First-principles data

Compound & Space group & Case & Method & Remark & Calculated energy gap [eV] & observed \\
\hline
hexagonal Ti₆BGaSi & P-6, no. 174 & - & DFT (PBE) & - & 0.00 & - \\
trigonal Ge₂SiC & P3m1, no. 156 & (11-20) surface plane, 5.3 Å thick layer & r2SCAN meta-GGA & - & 0.00 & - \\
orthorhombic YInSc₄N₆ & Cmmm, no. 65 & - & DFT-LDA & - & 0.17 & - \\
chalcopyrite CuGaSe2 & I-42d & (110) surface, 7.9 Å film & GLLB-SC & - & 2.31 & bulk CuGaSe2 (I-42d): band gap 1.68 eV (bulk) \\
monoclinic aluminum orthoniobate & C2/m, no. 12 & - & HSE06@PBE & - & 5.56 & - \\
orthorhombic ditantalum pentoxide & Pmmn, no. 59 & (010) surface plane, 6.6 Å thick layer & PBE0@PBE & - & 4.41 & Ta2O5 (phase not stated): band gap 4.0 eV (n-type) \\
chalcopyrite silver gallium disulfide & I-42d, no. 122 & (110) surface plane, 10.2 Å thick layer & PBE0@PBE & - & 3.40 & bulk AgGaS2 (I-42d): band gap 2.73 eV \\
B1 cadmium monoxide & - & - & r2SCAN meta-GGA & doubtful: so small a gap may close between the k-points & 0.04 & optical gap 2.3 eV \\
orthorhombic NbSi₂C₃ & Cmc2₁, no. 36 & - & DFT (PBE) & - & 0.00 & - \\
monoclinic Sc₅AlN₆ & C2/m, no. 12 & (100) surface plane, 6.7 Å thick layer & DFT-LDA & - & 0.37 & - \\
orthorhombic hafnium(IV) oxide & Pca2₁, no. 29 & - & HSE03 & - & 5.62 & HfO2 (phase not stated): band gap 5.8 eV \\
ordered W₀.₅Mo₀.₅Se₂ & - & freestanding sheet & DFT (PBEsol) & - & 1.55 & - \\
trigonal lanthanum lutetium oxide & P3m1, no. 156 & (11-20) surface plane, 7.5 Å thick layer & revPBE & - & 3.23 & LaLuO3 (Pnma): optical gap 5.6 eV (at an unstated temperature, on a single crystal) \\
rutile tin(IV) oxide & - & (100) surface plane, 11.9 Å thick layer & DFT (PBEsol) & - & 1.54 & bulk SnO2 (rutile, P42/mnm): band gap 3.7 eV \\
zinc-blende gallium mononitride & - & - & PBE+D2 & - & 1.94 & band gap 3.28 eV (zinc blende, direct) \\
orthorhombic ordered KTa₀.₅Nb₀.₅O₃ & Imm2, no. 44 & - & PBE0@PBE & - & 4.66 & KTa0.5Nb0.5O3 (alloy): band gap 3.6 eV \\